Computed values

r2SCAN predicts that Hf₁₁N₁₂ (No. 63) (spin-restricted) has a volume per atom of 11.7 Å³ per atom. r²SCAN+rVV10 predicts that the (21̄1̄3) face of Sb(N₃)₃ (No. 148) has a surface energy per unit area of 0.23 J/m^2. r2SCAN gives Ac₃O₄ (No. 164) (remark: the magnetic order is undecided) a largest site-resolved magnetic moment of 0.28 μB, a net magnetization of 0.00 T, a Fermi-level spin polarization magnitude of 0.00 % and a magnetic energy difference ΔE = E_other − EFM (lowest-energy other order) of -2 meV per magnetic atom. r2SCAN predicts that the (001) face of Co₃B (No. 62) has an E_vac − EF of 4.74 eV. r²SCAN+rVV10 predicts that Sr₄YBi₂AlO₁₂ (No. 14) has a volume per atom of 13.6 Å³ per atom. r²SCAN+D4 predicts that Hg₂OCl₂ (No. 2) has a formation energy from the elements of -0.67 eV per atom. r²SCAN+rVV10 predicts that RuAsP₃ (No. 1) has a modulus of elasticity in shear of 107 GPa and an E-modulus of 259 GPa. a search for hops corrected in HSE06 (with a learned potential, which alone relaxed some or all structures) predicts that Li₂VO₃ (No. 12) (ion: H, by: interstitial, directions: 1) (remark: here with no correction for the supercell's size) has a hydrogen interstitial migration energy along the most favorable pathway (HSE06) of 0.52 eV. HSE06 gives La6Bi8O21 (C2/m) a calculated E_gap of 3.46 eV. r2SCAN predicts that ScNb₂Tc₂ (No. 139) has a formation energy from the elements of -0.34 eV per atom. r2SCAN predicts that the (100) face of HgZnSn₂P₄ (No. 82) has an E_vac − E_VBM of 5.34 eV. r²SCAN+U gives Bi₂Mg₆O₉ (No. 39) a formation energy from the elements of -2.50 eV per atom. r²SCAN+U+rVV10 predicts that Ni2TiRe2TeO14 (R3) has a volume per atom of 13.3 Å³ per atom. r2SCAN predicts that Nd8O9Se3 (C2/m) (remark: 4f moments left out) has a magnetic moment per atom of 0.00 Bohr magnetons per atom. r²SCAN+rVV10 predicts that La₃RhC₄ (No. 71) has a volume per atom of 16.1 Å³ per atom. r2SCAN predicts that the (211) face of Rh₂FeAl (No. 225) has an E_vac − EF of 4.32 eV. r²SCAN+rVV10 predicts that Pb21RhV6O28(PO4)7 (R3) has a volume per atom of 14.2 Å³ per atom. r2SCAN gives V₁₇S₃₂ (No. 2) a modulus of elasticity in shear of 29 GPa and an E-modulus of 71 GPa. r2SCAN predicts that Tl2Ga2Se3S (Aea2) has a high-frequency dielectric constant ε∞ (r2SCAN) of 7.52. HSE06 gives BiTeOF₇ (No. 9) a calculated direct band gap of 5.38 eV, a calculated fundamental gap including spin–orbit effects of 5.02 eV, a mass density of 4.58 g/cm³ and an energy relative to competing phases of 29 meV/atom. r2SCAN predicts that the (112̄0) face of HfTiMo (No. 156) has a surface energy per unit area of 2.16 J/m^2. r²SCAN+rVV10, against HSE06's band edges gives Hᵢ in AgAu₂TaTe₄ (No. 111) a donor level below the CBM of 1.37 eV, an acceptor level above the VBM of 0.28 eV, a deepest defect level measured from the nearest band edge of 0.28 eV and an E_f(H_i⁺, EF = E_VBM) of 1.50 eV. r2SCAN predicts that ScNiBN (No. 129) has a mass density of 5.32 g/cm³, an energy relative to competing phases of 23 meV/atom, an atomization energy per atom of 6.14 eV per atom and a DOS at EF of 0.36 per eV per atom. r²SCAN+rVV10 predicts that Li₄Zn₂InSbS₈ (No. 3) has a volume per atom of 21.0 Å³ per atom. r²SCAN+rVV10 predicts that KGaGe4Se10 (I-4) has a mass density of 3.52 g/cm³, an energy relative to competing phases of 60 meV/atom and an atomization energy per atom of 3.40 eV per atom. r2SCAN gives ZnRe₂N₄ (No. 58) a mass density of 10.77 g/cm³, an energy relative to competing phases of -68 meV/atom and an atomization energy per atom of 5.27 eV per atom. the study of doping limits (r²SCAN+rVV10, against HSE06's band edges) gives InGaAs2 (P-42c) a p-type Fermi level limit above Ev of -0.75 eV and an n-type dopability limit below the conduction-band minimum (CBM) of -0.80 eV. r²SCAN+rVV10 predicts that In₁₄N₉ (No. 119) has a magnetic moment per atom of 0.00 Bohr magnetons per atom. HSE06 predicts that Ba2V2O7 (P-1) has a calculated direct band gap of 5.17 eV. In experiments on it, the band gap is 3.09 eV (powder, UV-visible absorption edge). HSE06 gives Mg2TiO4 (P4122) a calculated E_gap of 5.23 eV. r²SCAN+U gives Mo₃O₈ (No. 4) a mass density of 3.89 g/cm³ and an energy relative to competing phases of 7 meV/atom. r2SCAN predicts that RuPdSi₂ (No. 4) has a calculated E_gap of 0.00 eV.